Computed values

TiSnPtS₆ (R3), +2% biaxial strain in (0001), no Poisson relaxation by rev-vdW-DF2 -> conduction-band effective mass 1.16 m_e
In₂C₃N₆ (C2/m) by HSE06 -> calculated band gap 2.14 eV
TiVMn₄ (P3̄m1) by SevenNet-0 (machine-learned potential) -> elastic tensor component C44 23.47 GPa, isotropic Poisson ratio (VRH) 0.430, polycrystalline P-wave velocity 6.136 km s⁻¹, vt (polycrystal) 2.145 km s⁻¹, Debye temperature from elastic wave velocities 315.9 K
MgCdS₂ (Cm) by HSE06 -> mass per unit volume 3.465 g/cc, mean nearest-neighbor separation 2.475 Å, unit cell dimension a 13.26 Å, unit-cell edge length b 8.190 Å, lattice constant c 9.706 Å, conventional unit-cell parameter β 133.0 degrees
CrRu₂ZnHg (Pmmn) by PET-OMat-S (machine-learned potential) -> wavenumber of the lowest-lying optical phonon at the Brillouin zone centre (negative if imaginary) -44.94 cm^-1
Zr₃Sn₂S₃Se₇ (P3m1) by r2SCAN+rVV10 -> mass per unit volume 5.106 g/cc, mean nearest-neighbor separation 2.650 Å, unit cell dimension a 3.771 Å, lattice constant c 30.64 Å, Zr-site bond length averaged over the 6 nearest neighbours 2.638 Å
CS2 (Pnma), at 1.5 GPa by PBEsol+D3(BJ) (remark: without LO-TO splitting) -> top zone-centre optical mode 1532 cm^-1; vs experimental value: CS2 (Cmce) at ambient pressure: highest zone-centre phonon 1530 cm⁻¹ (ATR infrared)
IrIn₂ (Fddd), -0.75% uniaxial deformation along [100] by r2SCAN -> cell volume per atom 19.9 Å3/atom
copper indium ditelluride (Pmn2₁), +3% biaxial strain in (001), no Poisson relaxation by r2SCAN -> energy difference ΔE with respect to the unstrained lattice 16.26 meV per atom, average in-plane stress (tensile positive) 2.652 GPa
Nb₂MoReSe₈ (P3m1) by HSE06 -> DOS within ~0.4 eV of EF 0.424 states/eV per atom
Zr₅Te₄ (I4/m), +2% uniaxial deformation along [100] by CHGNet 0.3.0 (machine-learned potential) -> energy difference ΔE with respect to the unstrained lattice 0.921 meV per atom, σ (uniaxial, tension positive) 0.560 GPa
CaSbTe3 (R-3) by rev-vdW-DF2 -> hole effective mass mh* harmonically averaged over directions 0.290 m_e